rutile-type VF₂ | mBJ | net moment: 1.00 μB/atom
MgAl2PbO6 (P4/mmm) | MACE-MPA-0 (machine-learned potential) | energy of formation: -2.11 eV/atom
Ir11Ni (P-6m2) | PBE | energy of formation: 0.07 eV/atom
Ca₃BAsO₃ (P6₃/mmc) | HSE06@PBE | theoretical band gap: 2.92 eV
NaAg2NbS4 (I-42m) | RPBE | hole mass (harmonic mean over directions): 0.774 m_e
C49 TiSi₂ | PBEsol | energy of formation: -0.67 eV/atom; vs expt.: TiSi2 (Fddd): formation enthalpy = -160 kJ/mol (mass spectrometry)
ZnIn5 (R32), +1% biaxial strain in the (0001) plane | MACE-MPA-0 (machine-learned potential) | energy relative to the unstrained cell: 0.441 meV/atom | mean in-plane stress, positive in tension: 0.261 GPa
TaTiC₂ (P6₃mc) | PBE | density of states within about 0.2 eV of the Fermi level: 0.485 states/eV per atom
KLaZr2O6 (P4/mmm) | HSE06 | theoretical band gap: 4.55 eV
Zn₂SSe (R3m), +1.6% uniaxial deformation along [0001] | HSE06@PBE | theoretical band gap: 2.48 eV
Ga2O3 (R-3) | GFN1-xTB (tight binding) | volume: 10.8 Å³/atom; vs expt.: Ga2O3 (C2/m): volume = 10.44 Å³/atom (273 K, diffraction)
Ag₃InO₂ (R-3m), external pressure of 7.5 GPa | PBEsol | theoretical band gap: 0.00 eV
Sn4S5Se3 (Cm), +3% uniaxial strain along [010] | PBE+D3(BJ) | volume: 23.9 Å³/atom
SrMnO3 (P63/mmc), on the lattice of BaMnO3 | PET-OMat-S (machine-learned potential) (remark: without LO-TO splitting) | top optical phonon: 629 cm-1; vs expt.: unstrained SrMnO3 (Pm-3m): highest zone-centre phonon = 508 cm⁻¹ (polycrystal, 95.8% dense, 80 K, Raman)
ZnSbAsO (P4/nmm) | SevenNet-0 (machine-learned potential) | lowest optical phonon at the zone centre (negative if imaginary): -154.9 cm⁻¹
tsumoite (BiTe), -0.5% (0001) biaxial strain | PET-OMat-S+D3(BJ) (machine-learned potential) | volume: 33.8 Å³/atom; vs expt.: unstrained BiTe (P-3m1): volume = 33.89 Å³/atom (diffraction)
δ-MgB₂H₈, +1% (100) biaxial strain | optB86b-vdW | theoretical smallest direct gap: 5.430 eV
TiZrCaSrO₆ (P4/n), -1.2% uniaxial deformation along [110] | rigid-ion Morse (force field) | energy relative to the unstrained cell: 1.337 meV/atom | uniaxial stress, positive in tension: -2.846 GPa
β-BiAgSe₂ | HSE06@PBE | theoretical band gap: 0.75 eV; vs expt.: BiAgSe2 (P-3m1): band gap = 0.6 eV (at an unstated temperature)
Ni₃CdCs₄F₁₂ (R-3m), +2.4% (0001) biaxial strain | r2SCAN | lattice constant a: 6.353 Å | lattice constant c: 29.46 Å | density: 5.071 g/cm³ | mean distance to the nearest neighbour: 2.251 Å | shortest distance from Cd to its first shell of neighbours: 2.276 Å | longest distance from Cd to its first shell of neighbours: 2.276 Å; vs expt.: unstrained Ni3CdCs4F12 (R-3m): a = 6.21, c = 30 Å (diffraction)
Mn₂PCl (P3m1), spins antiparallel between neighbouring (0001) planes | PBEsol | net moment: 0.76 μB/atom
FeScF₅ (Cmcm) | r2SCAN | net moment: 0.00 μB/atom
ZrSiH3 (Cmcm) | PBE | volume: 9.8 Å³/atom
SnTiBa₂O₆ (P4mm) | PBEsol | theoretical smallest direct gap: 2.687 eV
Si₅GeP₈ (Pm) | PBE | lattice constant a: 9.608 Å | lattice constant b: 3.605 Å | lattice constant c: 9.631 Å | density: 2.642 g/cm³ | mean distance to the nearest neighbour: 2.254 Å | β of the conventional cell: 119.7 °
WS₂, atomically thin sheet, in-plane ε_xx = ε_yy = +1% | PBEsol | mean distance to the nearest neighbour: 2.406 Å | height between the outermost atoms: 3.114 Å | shortest distance from S to its first shell of neighbours: 2.406 Å | longest distance from S to its first shell of neighbours: 2.406 Å
InAlSe3 (P63/mmc), on the lattice of InAlS3 | HSE06+D3(BJ) | theoretical smallest direct gap: 1.680 eV
In₆P₅As (C222) | GFN1-xTB (tight binding) | volume: 26.8 Å³/atom
CrTiCN (R3m) | PBE | volume: 9.3 Å³/atom
ScLaSi₂O₇ (C2) | MACE-MPA-0 (machine-learned potential) | energy of formation: -3.35 eV/atom
AgLuCs₂I₆ (Fm-3m), shear strain of +1.5% between the [110] and [001] directions | PBEsol | energy relative to the unstrained cell: 0.230 meV/atom | shear stress: 0.118 GPa
Ga5Al3As2Sb6 (Pm), +0.8% uniaxial strain along [010] | PET-OMat-S+D3(BJ) (machine-learned potential) | volume: 27.5 Å³/atom